Q: What does G0W0 from r2SCAN give for B1 lithium chloride (start: r²SCAN)?
A: The smallest direct quasiparticle gap from G0W0 on top of r2SCAN is 9.66 eV and the G₀W₀/r²SCAN gap difference E$_g$(direct) − E$_g$(fundamental) is 0.00 eV.
In experiments on LiCl (Fm-3m), the band gap is 9.5 eV (approximate, exciton absorption not clearly separated, optical absorption).

Task: estimate the G0W0 from r2SCAN result for GeO$_3$Sn (No. 148) (start: r²SCAN).
Answer: smallest direct quasiparticle gap from G0W0 on top of r2SCAN 4.92 eV and G₀W₀/r²SCAN gap difference E$_g$(direct) − E$_g$(fundamental) 0.87 eV

Q: What does G0W0 from r2SCAN give for Cs$_2$Nb$_2$OSe$_5$ (No. 4) (start: r²SCAN)?
A: The smallest direct quasiparticle gap from G0W0 on top of r2SCAN is 2.12 eV and the G₀W₀/r²SCAN gap difference E$_g$(direct) − E$_g$(fundamental) is 0.14 eV.

Q: What does G0W0 from r2SCAN give for AsCa$_3$P (No. 148) (start: r²SCAN)?
A: The smallest direct quasiparticle gap from G0W0 on top of r2SCAN is 2.39 eV and the G₀W₀/r²SCAN gap difference E$_g$(direct) − E$_g$(fundamental) is 0.00 eV.

Task: estimate the G0W0 from r2SCAN result for Cd$_2$O$_3$Sr (No. 160) (start: r²SCAN).
Answer: smallest direct quasiparticle gap from G0W0 on top of r2SCAN 2.12 eV and G₀W₀/r²SCAN gap difference E$_g$(direct) − E$_g$(fundamental) 0.00 eV

Q: What does G0W0 from r2SCAN give for Cs$_2$F$_5$NbO (No. 107)?
A: The smallest direct quasiparticle gap from G0W0 on top of r2SCAN is 8.47 eV and the G₀W₀/r²SCAN gap difference E$_g$(direct) − E$_g$(fundamental) is 0.00 eV.

Task: estimate the G0W0 from r2SCAN result for sodium sulphide (No. 160) (start: r²SCAN).
Answer: smallest direct quasiparticle gap from G0W0 on top of r2SCAN 4.40 eV and G₀W₀/r²SCAN gap difference E$_g$(direct) − E$_g$(fundamental) 0.00 eV

Q: What does G0W0 from r2SCAN give for SrCaZr2O6 (Pmn21)?
A: The smallest direct quasiparticle gap from G0W0 on top of r2SCAN is 6.20 eV and the G₀W₀/r²SCAN gap difference E$_g$(direct) − E$_g$(fundamental) is 0.07 eV.

Q: What does G0W0 from r2SCAN give for LiZnVO4 (Pc)?
A: The smallest direct quasiparticle gap from G0W0 on top of r2SCAN is 5.74 eV and the G₀W₀/r²SCAN gap difference E$_g$(direct) − E$_g$(fundamental) is 0.01 eV.

Q: What does G0W0 from r2SCAN give for Mg2SnSe4 (Pnma) (start: r²SCAN)?
A: The smallest direct quasiparticle gap from G0W0 on top of r2SCAN is 2.89 eV and the G₀W₀/r²SCAN gap difference E$_g$(direct) − E$_g$(fundamental) is 0.00 eV.

Task: estimate the G0W0 from r2SCAN result for CsO$_2$Sc (No. 33).
Answer: smallest direct quasiparticle gap from G0W0 on top of r2SCAN 5.88 eV and G₀W₀/r²SCAN gap difference E$_g$(direct) − E$_g$(fundamental) 0.00 eV

Q: What does G0W0 from r2SCAN give for Cl$_4$ORbTa (No. 75) (start: r²SCAN)?
A: The smallest direct quasiparticle gap from G0W0 on top of r2SCAN is 5.64 eV and the G₀W₀/r²SCAN gap difference E$_g$(direct) − E$_g$(fundamental) is 0.15 eV.

Q: What does G0W0 from r2SCAN give for alpha-zirconium nitride chloride (No. 59)?
A: The smallest direct quasiparticle gap from G0W0 on top of r2SCAN is 3.15 eV and the G₀W₀/r²SCAN gap difference E$_g$(direct) − E$_g$(fundamental) is 0.00 eV.
Experiment gives ZrNCl (R-3m) a smallest direct gap of 3.4 eV (at an unstated temperature, by optical absorption).

Task: estimate the G0W0 from r2SCAN result for lithium hexachloroniobate (No. 148) (start: r²SCAN).
Answer: smallest direct quasiparticle gap from G0W0 on top of r2SCAN 4.12 eV and G₀W₀/r²SCAN gap difference E$_g$(direct) − E$_g$(fundamental) 0.10 eV

Q: What does G0W0 from r2SCAN give for CrO$_5$Ti (No. 85) (start: r²SCAN)?
A: The smallest direct quasiparticle gap from G0W0 on top of r2SCAN is 3.19 eV and the G₀W₀/r²SCAN gap difference E$_g$(direct) − E$_g$(fundamental) is 0.28 eV.

Task: estimate the G0W0 from r2SCAN result for AlGaSb$_2$ (No. 156) (start: r²SCAN).
Answer: smallest direct quasiparticle gap from G0W0 on top of r2SCAN 1.01 eV and G₀W₀/r²SCAN gap difference E$_g$(direct) − E$_g$(fundamental) 0.00 eV

Task: estimate the G0W0 from r2SCAN result for wurtzite cadmium telluride (No. 186).
Answer: smallest direct quasiparticle gap from G0W0 on top of r2SCAN 1.78 eV and G₀W₀/r²SCAN gap difference E$_g$(direct) − E$_g$(fundamental) 0.00 eV
Experiment gives CdTe (wurtzite, P63mc) a band gap of 1.53 eV (nanostructure, micro-photoluminescence).

Q: What does G0W0 from r2SCAN give for sodium trioxovanadate(V) (No. 161)?
A: The smallest direct quasiparticle gap from G0W0 on top of r2SCAN is 3.99 eV and the G₀W₀/r²SCAN gap difference E$_g$(direct) − E$_g$(fundamental) is 0.23 eV.
When NaVO3 (C2/c) is measured, the band gap is 3.1 eV (powder, 295 K, diffuse reflectance).

Q: What does G0W0 from r2SCAN give for LiLuC (F-43m) (start: r²SCAN)?
A: The smallest direct quasiparticle gap from G0W0 on top of r2SCAN is 1.41 eV and the G₀W₀/r²SCAN gap difference E$_g$(direct) − E$_g$(fundamental) is 0.00 eV.

Task: estimate the G0W0 from r2SCAN result for GaInSSe$_2$ (No. 9).
Answer: smallest direct quasiparticle gap from G0W0 on top of r2SCAN 2.17 eV and G₀W₀/r²SCAN gap difference E$_g$(direct) − E$_g$(fundamental) 0.02 eV

Task: estimate the G0W0 from r2SCAN result for potassium pentafluorodistannate(II) (No. 139) (start: r²SCAN).
Answer: smallest direct quasiparticle gap from G0W0 on top of r2SCAN 5.56 eV and G₀W₀/r²SCAN gap difference E$_g$(direct) − E$_g$(fundamental) 0.00 eV

Task: estimate the G0W0 from r2SCAN result for HgPt$_4$S$_5$ (No. 15) (start: r²SCAN).
Answer: smallest direct quasiparticle gap from G0W0 on top of r2SCAN 1.82 eV and G₀W₀/r²SCAN gap difference E$_g$(direct) − E$_g$(fundamental) 0.02 eV

Task: estimate the G0W0 from r2SCAN result for CaLaNaTe$_3$ (No. 44).
Answer: smallest direct quasiparticle gap from G0W0 on top of r2SCAN 2.92 eV and G₀W₀/r²SCAN gap difference E$_g$(direct) − E$_g$(fundamental) 0.41 eV

Q: What does G0W0 from r2SCAN give for I$_2$NbSe$_2$ (No. 12) (start: r²SCAN)?
A: The smallest direct quasiparticle gap from G0W0 on top of r2SCAN is 2.06 eV and the G₀W₀/r²SCAN gap difference E$_g$(direct) − E$_g$(fundamental) is 0.05 eV.